At the RPBE level, tetragonal Zr2Co in I4/mcm shows a formation energy from the elements of -0.25 eV atom⁻¹. As measured, it has a formation enthalpy of -79.3 kJ/mol (by direct synthesis calorimetry). According to PBE0, hexagonal Sc3In has a volume per atom of 23.1 Å³/atom. As measured, Sc3In (P63/mmc) has a volume of 23.13 Å³/atom (diffraction). According to rVV10, monoclinic CaFeSi2O6 in C2/c has a formation energy from the elements of -2.65 eV atom⁻¹. Experimentally, it has a formation enthalpy of -2843.4 kJ/mol (hedenbergite, 298.15 K). At the rVV10 level, AuBe5-type ZrNi5 in F-43m shows a unit-cell edge length a of 6.742 Å. In the lab, ZrNi5 (F-43m) shows a = 6.702 Å (C15b). At the PBE0 level, 2H-tin disulfide (after r2SCAN+rVV10 structural relaxation) shows a calculated band gap of 3.02 eV. As measured, it has a band gap of 2.3 eV (hexagonal). At the LAK level, CsCl-type IrAl shows a formation energy from the elements of -1.07 eV atom⁻¹. When it is measured, the formation enthalpy is -185.5 kJ/mol (powder, direct synthesis calorimetry). According to BEEF-vdW, cubic CeIn3 in Pm-3m has a unit-cell edge length a of 4.770 Å. In the lab, CeIn3 (Pm-3m) shows a = 4.68 Å (AuCu3 type). According to r2SCAN+D4, orthorhombic Cr2SiO4 (chromium(II) orthosilicate) in Fddd has a Cr spin magnetic moment m_s of 2.88 μ_B. At the RPBE level, CdCl2-type NiI2 in R-3m shows an optical permittivity ε_opt of 5.67. At the AM05 level, cubic ZnTe (zinc telluride) in F-43m (remark: without LO-TO splitting) shows a highest Γ-point phonon frequency of 177 cm-1. In the lab, it shows a highest zone-centre phonon of 176.8 cm⁻¹ (inelastic neutron scattering at room temperature). At the PBE0 level, cubic NaBrO3 (sodium bromate) in P2_13 shows a volume per atom of 15.3 Å³/atom. In the lab, it shows a volume of 15.09 Å³/atom (diffraction). At the vdW-DF-cx level, double perovskite lanthanum magnesium titanate shows a volume per atom of 12.1 Å³/atom. Experimentally, La2MgTiO6 (P21/c) has a volume of 12.10 Å³/atom (diffraction). At the LAK level, lorándite TlAsS2 shows a unit-cell edge length a of 6.379 Å, a b-axis length of 11.731 Å, a cell length c of 12.976 Å and a β of 104.91 °. According to DFT-LDA, diaspore (AlO(OH)) in Pnma has a calculated smallest direct band-gap energy E_g,dir of 6.34 eV. At the revPBE level, dolomite calcium magnesium carbonate in R-3 shows a unit-cell edge length a of 4.895 Å and a cell length c of 16.525 Å. Measurements on it find a = 4.807, c = 16.003 Å (dolomite, single crystal). According to GGA-PBEsol, AgBiP2S6 in P-1 has a calculated smallest direct band-gap energy E_g,dir of 1.22 eV. Measurements on it find a band gap of 1.7 eV (powder, 295 K, diffuse reflectance). At the optB88-vdW level, hexagonal zinc sulfide shows a single-crystal elastic constant C33 of 139 GPa, a single-crystal elastic constant C44 of 26.7 GPa and a single-crystal elastic constant C66 of 31.1 GPa. Measurements on it find a C33 of 140 GPa (single crystal, ultrasonic), a C44 of 28.6 GPa and a C66 of 32.4 GPa. At the r²SCAN level, 1T-nickel ditelluride in P-3m1 shows a formation energy from the elements of -0.23 eV atom⁻¹. In the lab, it shows a formation enthalpy of -21 kcal/mol (298 K). At the DFT-LDA level, α′-NaV2O5 shows a formation energy from the elements of -2.61 eV atom⁻¹. According to LAK, BiCuOSe in P4/nmm has a unit-cell edge length a of 3.981 Å and a cell length c of 9.301 Å. Measurements on it find a = 3.922, c = 8.916 Å (ZrCuSiAs-type tetragonal, ceramic, 300 K, XRD Rietveld refinement). According to r2SCAN0, rock-salt RbH in Fm-3m has a calculated band gap of 4.83 eV. Experimentally, it has a band gap of 4.91 eV (powder, optical transmission). At the rev-vdW-DF2 level, trigonal RbAg2SbS4 in P3_221 shows a unit-cell edge length a of 6.641 Å and a cell length c of 16.706 Å. Experimentally, it has a = 6.63, c = 16.7 Å (crystal structure determination). According to HSE06+D3, half-Heusler LiCdP in F-43m has a calculated smallest direct band-gap energy E_g,dir of 1.66 eV. Experimentally, it has a band gap of 1.3 eV (half-Heusler). At the rev-vdW-DF2 level, zinc-blende ZnSe in F-43m shows a TO phonon frequency at Γ of 201 cm-1. Experiment gives it a zone-centre TO phonon of 215 cm⁻¹ (infrared absorption maximum). At the SCAN level, orthorhombic Ag8GeS6 (remark: it relaxed far from the starting structure) shows a unit-cell edge length a of 15.137 Å, a b-axis length of 7.482 Å and a cell length c of 10.572 Å. As measured, it has a = 15.147, b = 7.47, c = 10.585 Å (298 K, powder XRD, on the paper's own axes). According to GGA-PBEsol, enargite-type copper thiophosphate has a volume per atom of 16.8 Å³/atom. When it is measured, the volume is 17.52 Å³/atom (diffraction). At the PBE+D3 level, cubic Co2TiSi in Fm-3m shows a Co spin magnetic moment m_s of 1.00 μ_B and a Ti spin magnetic moment m_s of 0.02 μ_B. At the optB88-vdW level, α-GeSe in Pnma shows a unit-cell edge length a of 11.127 Å, a b-axis length of 3.892 Å and a cell length c of 4.503 Å. Experimentally, GeSe (Pnma) has a = 10.82, b = 3.85, c = 4.4 Å (diffraction, on the paper's own axes). According to DD-r2SCANH with spin-orbit coupling, orthorhombic BaV2O6·H2O in P2_12_12_1 (with r2SCAN cell and atomic positions) has a calculated band gap of 6.21 eV. At the revPBE level, zircon-type terbium vanadate shows an isotropic shear modulus of 46.6 GPa, an effective isotropic Young modulus Y of 123 GPa, an isotropic Poisson ratio ν of 0.323, a single-crystal elastic constant C11 of 205 GPa, a single-crystal elastic constant C12 of 38.1 GPa and a single-crystal elastic constant C13 of 77.0 GPa. Measurements on it find a C11 of 240 GPa and a C12 of 55 GPa. At the vdW-DF2 level, orthorhombic MoI2 (molybdenum diiodide) in Cmce shows a formation energy from the elements of -0.33 eV atom⁻¹. When it is measured, the formation enthalpy is -105 kJ/mol. At the optB86b-vdW level, CsCl-type TlI in Pm-3m shows a formation energy from the elements of -0.63 eV atom⁻¹. In experiments on TlI (II, Cmcm), the formation enthalpy is -124 kJ/mol (298 K).